Compound, Space group, Case, Method, Remark, Result, lab value
Cs₂SrPb₂Se₂S₂, C2/m, -, r2SCAN, doubtful, conduction-band effective mass 0.43 mₑ, -
Cd2Zr3O8, C2/m, -, PBEsol, -, "polycrystalline shear modulus in the Voigt-Reuss-Hill approximation 35.52 GPa; E_VRH 97.07 GPa; Poisson's ratio (Voigt–Reuss–Hill average) 0.366; speed of sound (longitudinal, polycrystalline) 5.431 km/s; S-wave velocity of the polycrystalline material 2.493 km/s", -
Mn₅Co, P6̄2m, -, PBEsol, -, "c33 601.6 GPa; c44 154.7 GPa; Poisson's ratio (Voigt–Reuss–Hill average) 0.287; speed of sound (longitudinal, polycrystalline) 7.572 km/s; S-wave velocity of the polycrystalline material 4.139 km/s; Debye temperature Θ_D from the average sound velocity 633.6 K", -
LuBrI₂, P2₁/m, +0.75% (010) biaxial strain, r²SCAN0, -, calculated minimum direct band gap 4.486 eV, -
YSH, P6₃/mmc, -1% (112̄0) biaxial strain, SCAN+rVV10, -, E(ε) − E(0) 2.602 meV per atom; mean biaxial stress (tension positive) -2.290 GPa, -
P₂Se₅, Fdd2, -, TASK, -, calculated band-gap energy 2.00 eV, -
KLu₂NbO₆, C2/m, -, BEEF-vdW, -, ΔH_f -3.06 eV/atom, -
SiGeCl₄, Pmn2₁, -, HSE06+D3, -, calculated minimum direct band gap 2.946 eV, -
CsZnSbCl6, P312, -, HSE06, -, calculated band-gap energy 4.23 eV, -
LiRbKAs, F4̄3m, -, AM05, -, softest optical mode frequency at q = 0 (negative if unstable) -83.34 cm⁻¹, -
Rb3K3OTe2, Fmm2, -, MS0, -, average volume per atom 36.7 Å³/atom, -
Cd₂Zn₄Se₃Te₃, P3m1, -, Stillinger-Weber (force field), -, polycrystalline shear modulus in the Voigt-Reuss-Hill approximation 25.36 GPa; E_VRH 66.53 GPa; c11 97.35 GPa; c12 43.58 GPa; c13 38.11 GPa; c33 95.42 GPa, -
MgTi₂Pd₃, P4/mmm, -, PBEsol, -, ΔH_f -0.60 eV/atom, -
BaCu4Sb2, Cmmm, -, r2SCAN, -, ΔH_f -0.30 eV/atom, -
Ti3NbMoGa3, P4mm, -, HSE12s, -, calculated band-gap energy 0.00 eV, -
CaSnN₂, I4̄2d, -, SOGGA, without LO-TO splitting, ω_max(Γ) 650 cm⁻¹, -
W₅Mo, P3̄m1, -, PBEsol, -, room-temperature resistivity 5.1 μΩ·cm, -
AlRhF6, R-3, -, PBEsol, -, "polycrystalline shear modulus in the Voigt-Reuss-Hill approximation 47.41 GPa; E_VRH 108.4 GPa; Γ-point frequency of the computational cell's topmost phonon branch 649.5 cm⁻¹; energy relative to the composition-weighted average of RhF₃ and AlF₃ in their R3̄c forms 54.18 meV per atom; Poisson's ratio (Voigt–Reuss–Hill average) 0.144; speed of sound (longitudinal, polycrystalline) 5.016 km/s", -
wurtzite GaAs, P6₃mc, -1.5% (112̄0) biaxial strain, r2SCAN, -, average volume per atom 22.3 Å³/atom, unstrained GaAs (F-43m): volume 22.59 Å³/atom (diffraction)
Cu2SnO2, C2/c, -, PBEsol, -, softest optical mode frequency at q = 0 (negative if unstable) 34.59 cm⁻¹, -
RbKBr2F2, Cmcm, -, r2SCAN, -, ΔH_f -2.02 eV/atom, -
Ra₄SrO₅, I4/m, -, PBEsol, without LO-TO splitting, ω_max(Γ) 290 cm⁻¹, -
Cd₂Zn₂S₃Se, Pmm2, -, PBEsol, -, average volume per atom 22.6 Å³/atom, -
Ca₃CuAg₂, P4/mmm, -, r2SCAN, -, ΔH_f -0.18 eV/atom, -